When Zn2AsH [P4/mmm] is calculated with PBEsol, the elastic Debye temperature is 290.9 K. When CSi3O8 [P3m1] is calculated with AM05, the calculated band gap is 4.72 eV. We ran r2SCAN on niobium monohydride [I4/mmm] ((001) biaxial strain, ε = +1.5%) and found that its volume is 10.2 Å³/atom. We ran PBE on AgYCs2F6 [Fm-3m] ((110) biaxial strain, ε = +4.5%) and found that its mean electronic relative permittivity is 2.396 and its long-wavelength refractive index (mean over directions) is 1.548. We ran PBEsol on titanium monosilicide [Cmmm] (-3.6% [001] uniaxial strain) and found that its longest distance from Si to its first shell of neighbours is 2.784 Å and its mean transverse strain is 1.500 %. We ran PBEsol on AlRuLa2O6 [Fm-3m] and found that its net magnetic moment is 0.09 μB/atom. We ran GW (G0W0 from LDA) on NaCl-type strontia and found that its calculated band gap is 5.36 eV. Experiment gives it a band gap of 5.9 eV (rock-salt). We ran PBEsol on Ni7Fe [Cmmm] and found that its density of states within about 0.2 eV of the Fermi level is 1.262 states/eV per atom, its spin polarisation near the Fermi level is -72.75 % and its largest spin moment on one atom is 2.741 μB. When Zn4Ni5Si [P4/mmm] is calculated with PET-OMat-S (machine-learned potential), the bulk modulus is 149 GPa. When Pd2SbHg [Fm-3m] is calculated with SevenNet-l3i5 (machine-learned potential), the volume is 19.0 Å³/atom. We ran PBE on CuAsO2 [Immm] (at 4 GPa) and found that its volume is 14.6 Å³/atom. We ran PBEsol on ordered In0.5Sc0.5N [P3m1] and found that its volume is 14.8 Å³/atom. We ran PBE on K3Co2Cl7 [I4/mmm] and found that its density is 2.667 g/cm³, its mean distance to the nearest neighbour is 2.641 Å, its lattice constant a is 4.854 Å, its lattice constant c is 25.55 Å and its mean distance from the Co site to its 6 nearest neighbours is 2.446 Å. We ran r²SCAN+rVV10 on PtWS2Se2 [C2/m] and found that its shortest distance from Pt to its first shell of neighbours is 2.412 Å and its longest distance from Pt to its first shell of neighbours is 2.546 Å. When hafnium orthosilicate [P2] is calculated with r2SCAN, the volume is 15.3 Å³/atom. Experiment gives HfSiO4 (I41/amd) a volume of 10.73 Å³/atom (diffraction). When HAlO2 [Cmc2_1] ((010) biaxial strain, ε = +0.8%) is calculated with LDA (remark: doubtful), the hole mass (harmonic mean over directions) is 1.092 m_e. When CrCuNa6F12 [R-3] is calculated with r2SCAN, the largest spin moment on one atom is 2.870 μB. We ran LDA on TaZrC2 [P4/mmm] (biaxially strained by +1.6% in the (001) plane, cell otherwise fixed) and found that its density of states within about 0.2 eV of the Fermi level is 0.297 states/eV per atom and its mean Fermi velocity is 7.329 10⁵ m/s. When InBi2N3 [P-3m1] is calculated with PBEsol (remark: without LO-TO splitting), the highest zone-center phonon frequency is 426 cm-1. We ran LDA on MnCdTe2 [P4/mmm] (remark: not the ground state) and found that its energy relative to the R3m structure is 10.83 meV/atom, its Poisson's ratio (Hill average) is 0.301, its longitudinal speed of sound in a polycrystal is 3.744 km/s, its transverse speed of sound in a polycrystal is 1.998 km/s and its elastic Debye temperature is 227.9 K. When CoFeO2 [P3m1] (+1.5% [0001] uniaxial strain) is calculated with vdW-DF-C09, the calculated band gap is 0.00 eV. We ran PET-OMAD-S (machine-learned potential) on Sb2AlGaO6 [R-3] (at 15 GPa) and found that its volume is 10.4 Å³/atom. When SnNiCuAg [Pmm2] is calculated with PET-OMat-S (machine-learned potential) (remark: doubtful: it relaxed to a cell whose proportions differ from the given one's by over 8%), the formation energy is -0.01 eV/atom. When a 2D form of gallium(II) selenide (uniaxial ε = -0.8% along the shortest lattice translation) is calculated with PBEsol, the electron affinity is 3.72 eV. When gallium(III) phosphide [F-43m] (fixed InP cell) is calculated with LDA, the longitudinal speed of sound in a polycrystal is 4.674 km/s, the transverse speed of sound in a polycrystal is 3.360 km/s and the elastic Debye temperature is 370.5 K. In experiments on unstrained GaP (zincblende, F-43m), the Debye temperature is 450 K (0 K). We ran r2SCAN on cubic Cs3Sb [Fm-3m] and found that its calculated band gap is 1.28 eV. When it is measured, the band gap is 1.6 eV (DO3). We ran PBEsol on LaB12Pb [P4/mmm] ((001) biaxial strain, ε = +2%) and found that its strain normal to the (001) plane is -0.318 %. We ran PBE+D3 on GaIn3Se2S2 [P3m1] and found that its hole mass (harmonic mean over directions) is 0.204 m_e. We ran PBE on MgBaNa2PNO8 [P3] (+2.4% [11-20] uniaxial strain) and found that its mean electron effective mass is 0.62 m_e. We ran rigid-ion Morse (force field) on tetragonal BTO [P4mm] ((001) biaxial strain, ε = -1%) (remark: doubtful) and found that its lowest optical phonon at the zone centre (negative if imaginary) is 193.7 cm⁻¹. When TiBi2MgO6 [R3] ((0001) biaxial strain, ε = +0.8%) is calculated with LDA (remark: doubtful), the hole mass (harmonic mean over directions) is 1.453 m_e. When fcc copper is calculated with PBEsol, the elastic constant C44 is 91.83 GPa, the Poisson's ratio (Hill average) is 0.341, the longitudinal speed of sound in a polycrystal is 5.114 km/s, the transverse speed of sound in a polycrystal is 2.512 km/s and the elastic Debye temperature is 373.7 K. Experimentally, it has a C44 of 75.7 GPa (single crystal, 298 K), a Poisson's ratio of 0.35 (annealed), a longitudinal speed of sound of 4759 m/s (annealed), a transverse speed of sound of 2325 m/s (293 K) and a Debye temperature of 343 K (low-temperature value).